- W2B3 (space group Cmcm, orthorhombic): PBEsol (remark: without LO-TO splitting) highest zone-center phonon 822 cm⁻¹
- Hg3RbNa2BiAs (space group P3m1, trigonal): PET-MAD-S 1.6 (machine-learned potential) formation energy -0.24 eV per atom
- ordered Rb0.5K0.5HSO3 (space group P1, triclinic), -1.5% [001] uniaxial strain: HSE06 longest distance from S to its first shell of neighbours 1.621 Å, mean transverse strain 0.375 %
- HfNi2Zn (space group P4/mmm, tetragonal): PBEsol lowest optical phonon at the zone centre (negative if imaginary) 114.9 cm⁻¹
- MgLa2 (space group I4/mmm, tetragonal): r²SCAN lattice constant a 4.028 Å, lattice constant c 12.29 Å, density 5.031 g/cm³, mean distance to the nearest neighbour 3.430 Å
- NiSi (space group Pmmn, orthorhombic): LAK density of states within about 0.2 eV of the Fermi level 0.253 states/eV per atom, mean Fermi velocity 6.130 10⁵ m/s
- BaMn2F6 (space group P-31m, trigonal), in the SrMn2F6 lattice: mBJ (remark: doubtful) electron effective mass 7.67 electron masses
- Bi3SbS2Te4 (space group R3m, rhombohedral): PET-OMat-S+D3(BJ) (machine-learned potential) volume 30.3 Å³ per atom
- chalcopyrite ZnGeP2 (space group I-42d, tetragonal), -1.5% biaxial strain parallel to (110), zero out-of-plane strain: revM06 theoretical smallest direct gap 3.152 eV; vs lab value: unstrained ZnGeP2 (I-42d): smallest direct gap = 2.39 eV (300 K, reflectance spectra)
- Au, (111) plane strained biaxially by -0.75%: EAM (force field) volume 16.9 Å³ per atom; vs lab value: unstrained Au (Fm-3m): volume = 16.96 Å³/atom (diffraction)
- RuFe3Zn4 (space group P4/mmm, tetragonal): HSE06 (remark: doubtful: the cell isn't fully relaxed) theoretical band gap 0.00 eV
- CaAuGa (space group Pnma, orthorhombic): SevenNet-l3i5 (machine-learned potential) formation energy -0.71 eV per atom
- C10H4O2S4 (space group P-1, triclinic): rVV10 electron effective mass 2.43 electron masses
- ordered PbS0.25Se0.5Te0.25 (space group F222, orthorhombic), (110) plane strained biaxially by +3%: r²SCAN longest distance from S to its first shell of neighbours 3.137 Å, strain normal to the (110) plane -2.130 %
- Rb2SrF2I2 (space group I4/mmm): OFR2 electron effective mass 0.37 electron masses
- Mn3Co3Ni2 (space group Immm): r²SCAN (remark: doubtful) volume 11.7 Å³ per atom
- CuIrBr6 (space group C2/m, monoclinic): rev-vdW-DF2 density 5.871 g/cm³, mean distance to the nearest neighbour 2.446 Å, lattice constant a 6.612 Å, lattice constant b 10.46 Å, lattice constant c 6.585 Å, β of the conventional cell 114.1 °
- Ti5Pt4NiGe5 (space group R3m), at 6 GPa: PBEsol electron effective mass 2.24 electron masses
- Sr2AgAuBi2 (space group P-4m2, tetragonal): PET-OMat-S (machine-learned potential) volume 31.1 Å³ per atom
- CaTiSeO6 (space group P-31m, trigonal): r²SCAN density of states within about 0.4 eV of the Fermi level 0.419 states/eV per atom, spin polarisation near the Fermi level -50.06 %, largest spin moment on one atom 0.171 μB, energy relative to the P312 order 259.8 meV/atom
- La6GePb2 (space group Amm2), on the lattice of La6GeSb2: HSE06 theoretical band gap 0.00 eV
- NbWAl6 (space group Cmmm): PBEsol lowest optical phonon at the zone centre (negative if imaginary) -46.28 cm⁻¹
- Mn2CoCd (space group F-43m): r²SCAN (remark: not the ground state) density of states within about 0.2 eV of the Fermi level 1.079 states/eV per atom, mean Fermi velocity 2.722 10⁵ m/s, spin polarisation near the Fermi level -68.76 %, largest spin moment on one atom 3.774 μB
- ordered Cd0.2Hg0.6Mg0.2Se (space group Imm2, orthorhombic): HSE06 lattice constant a 4.341 Å, lattice constant b 4.341 Å, lattice constant c 30.51 Å, density 6.548 g/cm³, mean distance to the nearest neighbour 2.642 Å
- AgGe2P3 (space group Imm2, orthorhombic): LDA density of states within about 0.2 eV of the Fermi level 0.124 states/eV per atom, shear modulus (Hill average) 39.33 GPa, Young's modulus (Hill average) 101.9 GPa, Poisson's ratio (Hill average) 0.295, longitudinal speed of sound in a polycrystal 5.328 km/s, transverse speed of sound in a polycrystal 2.873 km/s
- NiMoF6 (space group R-3, rhombohedral): SOGGA largest spin moment on one atom 1.504 μB
- CaCu5-type LaNi5, +1.12% [0001]/[11-20] shear strain: PBEsol mean distance to the nearest neighbour 2.481 Å, shortest distance from Ni to its first shell of neighbours 2.408 Å, longest distance from Ni to its first shell of neighbours 2.457 Å
- ZrTaFe3Co (space group R3m): PBEsol volume 12.9 Å³ per atom
- K5CuAs2 (space group R-3m, rhombohedral): PBEsol volume 30.3 Å³ per atom; vs lab value: K5CuAs2 (P63/mmc): volume = 29.38 Å³/atom (diffraction)
- RuIr8 (space group I4/mmm), -1.5% uniaxial strain along [100]: MACE-MPA-0 (machine-learned potential) energy relative to the unstrained cell 6.593 meV/atom, uniaxial stress, positive in tension -10.04 GPa
- SrSiTaVO8 (space group P3, trigonal): PBEsol electron effective mass 3.99 electron masses
- Ba6Re2N6O (space group R-3, rhombohedral): PBEsol spin polarisation near the Fermi level -1.15 %, shear modulus (Hill average) 29.41 GPa, Young's modulus (Hill average) 75.97 GPa, elastic constant C11 123.3 GPa, elastic constant C12 48.90 GPa, elastic constant C13 33.46 GPa